Simulation summary

## BaIrAgIn2 in I4mm, no. 107, uniaxially strained by +0.5% along [110]
PET-MAD-S 1.6 (machine-learned potential) results
cell volume per atom: 25.2 Å^3/atom

## MgZnSiO4 in Imma, no. 74, uniaxially strained by +1.2% along [010]
DFT-PBEsol results
cell volume per atom: 9.6 Å^3/atom

## KH2PO3Se in Cm, no. 8
SevenNet-l3i5+D3(BJ) (machine-learned potential) results
cell volume per atom: 14.9 Å^3/atom

## TiNbRu2 in P4/mmm, no. 123
DFT-PBEsol results
cell volume per atom: 14.7 Å^3/atom

## WIrO6 in P4/mmm, no. 123, biaxial ε∥ = -1%, (100) plane
DFT-PBE results
cell volume per atom: 13.5 Å^3/atom

## Gd2CoAl3 in P63/mmc, no. 194
PBE+U results
cell volume per atom: 19.2 Å^3/atom

## tetragonal magnesium difluoride, uniaxially strained by -4.5% along [100]
DFT-PBEsol results
cell volume per atom: 10.7 Å^3/atom
experiment: unstrained MgF2 (P42/mnm): volume 10.73 Å³/atom (diffraction)

## L12 Pt3Zn in Pm-3m
DFT-PBE results
cell volume per atom: 15.2 Å^3/atom
experiment: volume 14.75 Å³/atom (diffraction)

## CuAu-ordered InGaSb2 in P-4m2
DFT (LDA) results
cell volume per atom: 30.3 Å^3/atom

## Pb2CuH6 in I4/mmm, no. 139
PET-OMAD-S (machine-learned potential) results
remark: doubtful: it relaxed to a cell whose proportions differ from the given one's by over 8%
cell volume per atom: 10.5 Å^3/atom

## MgZn2O3 in Cmc21, +1.5% biaxial strain in the (001) plane
rigid-ion Morse (force field) results
cell volume per atom: 11.8 Å^3/atom

## ordered PtGe0.5Si0.5 in Pmc21, no. 26, biaxial ε∥ = -3%, (001) plane
MACE-MPA-0 (machine-learned potential) results
cell volume per atom: 15.6 Å^3/atom

## Sr2HfFeO6 in Fm-3m, no. 225, non-spin-polarized
DFT (r2SCAN) results
cell volume per atom: 12.1 Å^3/atom

## ordered Hf0.25Zr0.75O2 in P-4m2, no. 115, uniaxially strained by +0.8% along [110]
DFT (r2SCAN) results
cell volume per atom: 11.3 Å^3/atom

## perovskite MgGeO3 in Pnma, +0.5% biaxial strain in the (001) plane
DFT (LDA) results
cell volume per atom: 9.1 Å^3/atom
experiment: unstrained MgGeO3 (C2/c): volume 10.88 Å³/atom (293 K, diffraction)

## K3NbO8 in I-42m
MACE-MPA-0 (machine-learned potential) results
cell volume per atom: 16.3 Å^3/atom